Formula & Space group & Case & Theory & Remark & Result & experiment \\
\hline
SrHfO3 & Cmcm & Ce substituting for Sr (4-fold site), 1 in 8 & HSE06 hybrid DFT & doubtful & calculated widest band gap in the vicinity of the Fermi level 3.784 eV; net spin magnetisation per cell 1.25 μ_B; largest on-site spin moment 1.023 μ_B & undoped SrHfO3 (cubic perovskite, Pm-3m): band gap 6.1 eV \\
β-P$_{2}$Zn & - & substitutional Pd impurity at the P site (Pd$_\text{P}$) (site 4 of 4), Pd doping level: 3.12% & HSE06 hybrid DFT & - & calculated widest band gap in the vicinity of the Fermi level 0.816 eV & undoped P2Zn (beta, monoclinic, P21/c): band gap 1.6 eV (exciton optical spectroscopy) \\
monoclinic Ge$_{2}$S$_{3}$Sb$_{4}$Te$_{5}$ & Cm, #8 & - & B3PW91 & doubtful & calculated widest band gap in the vicinity of the Fermi level 0.423 eV; calculated gap between the highest occupied and lowest unoccupied levels 0.423 eV & - \\
monoclinic Ag$_{4}$Rb$_{2}$S$_{3}$ & C2/m, #12 & - & HSE06 hybrid DFT & - & calculated widest band gap in the vicinity of the Fermi level 1.012 eV; calculated gap between the highest occupied and lowest unoccupied levels 1.012 eV & - \\